DFT results

formula; space group; case; measured; method; remark; result
KMgRhCl6; P312; at the lattice parameters of RbMgRhCl6; -; LDA; -; calculated smallest direct gap 1.778 eV
Cs4AuHCl2; P2/m; ε_[010] = +0.5%, uniaxial; -; optB86b-vdW; -; calculated smallest direct gap 2.372 eV
TaNiCu4; F-43m; -; -; EAM (force field); -; "longitudinal speed of sound in a polycrystal 4.413 km/s; transverse speed of sound in a polycrystal 2.288 km/s; elastic Debye temperature 327.8 K"
ZnPbBi2; I-42d; at the lattice parameters of ZnSnBi2; -; HSE06; -; calculated band gap 0.0 eV
SrMg2H6; P-31m; ε_biax = -1.5% in the (11-20) plane; -; PBEsol; -; volume 13 Å³/atom
CaScLi2Ga2; P-3m1; +4.5% biaxial strain in the (0001) plane; -; PBEsol; without LO-TO splitting; highest zone-center phonon frequency 351 cm-1
TaNb3CN3; P3m1; -; -; SevenNet-0 (machine-learned potential); -; formation energy -0.6 eV/atom
Ge8SiC; Imm2; ε_biax = -2.4% in the (001) plane; -; PET-OMAD-S (machine-learned potential); -; lowest optical phonon at the zone centre (negative if imaginary) 55.54 cm⁻¹
AlB7N8; P3m1; +1% biaxial strain in the (0001) plane; -; r²SCAN; without LO-TO splitting; highest zone-center phonon frequency 1274 cm-1
TaIn; P213; -; -; HSE06; -; density of states within about 0.2 eV of the Fermi level 0.651 states/eV per atom
SnGe4Se6; C2/m; -; -; r²SCAN; -; volume 25 Å³/atom
Ti3S4Se2; P3m1; on the lattice of Ge3S4Se2; -; r2SCAN+rVV10; -; density of states within about 0.2 eV of the Fermi level 0.170 states/eV per atom
Mg2Si; Fm-3m; +2% biaxial strain in the (110) plane; unstrained Mg2Si (Fm-3m): volume 21.34 Å³/atom (diffraction); r²SCAN; -; volume 22 Å³/atom
Ni2Pt2Al; C2/m; -; -; EAM (force field); -; bulk modulus 180 GPa
Pb2SnS2Te; P-3m1; ε_[0001] = +2.4%, uniaxial; -; PET-OMAD-S (machine-learned potential); -; "energy relative to the unstrained cell 1.961 meV/atom; uniaxial stress, positive in tension 0.970 GPa"
tetradymite (Bi2Te2S); -; [11-20]–[0001] shear strain: +2.4%; unstrained Bi2Te2S (R-3m): band gap 0.22 eV (polycrystal, from the Seebeck coefficient against temperature); B3LYP; -; calculated smallest direct gap 1.146 eV